cinnabar (HgS) (+1% biaxial strain in the (0001) plane) was studied in r2SCAN+D3(BJ) (remark: doubtful: two programs disagree under rev-vdW-DF2), where its calculated band gap equals 1.75 eV. Measurements on unstrained HgS (red HgS, P3121) find a band gap of 2.1 eV.
Sr4SnPbO8 (C2/m) was studied in HSE, where its electron effective mass equals 0.51 m_e.
Within rVV10, BiBrCd4STe (I-4m2, #119) (on the lattice of Ca4BiTeSBr) is found to have a density of states within about 0.2 eV of the Fermi level of 0.451 states/eV per atom.
Within GGA-PBEsol, Al4As2PSb (R3m, #160) (+1% uniaxial strain along [0001]) is found to have an energy relative to the unstrained cell of 0.863 meV/atom and a uniaxial stress, positive in tension of 1.198 GPa.
TiCuAl3 (I4mm) was studied in PBEsol+DMFT, where its largest lasting moment of a d shell in the paramagnet equals 0.116 μB, its largest instantaneous moment of a d shell equals 1.640 μB and its mass enhancement of the quasiparticles equals 1.088.
Within PET-MAD-S 1.6 (machine-learned potential), scheelite-type PbWO4 (I41/a) (started as C2/c) is found to have a volume of 15.0 Å³/atom. Experimentally, PbWO4 (I41/a) has a volume of 14.91 Å³/atom (diffraction).
COZr2 (R-3m, #166) (+1% uniaxial strain along [0001], other dimensions held) was studied in HISS+SOC, where its density of states within about 0.2 eV of the Fermi level equals 0.214 states/eV per atom, its mean Fermi velocity equals 7.664 10⁵ m/s, its energy relative to the unstrained cell equals 1.469 meV/atom and its uniaxial stress, positive in tension equals 3.743 GPa.
Within GGA-PBEsol, Ba2LaO6Ru (P-1, #2) (at 8 GPa) (remark: not the ground state) is found to have a lowest optical phonon at the zone centre (negative if imaginary) of 65.63 cm⁻¹.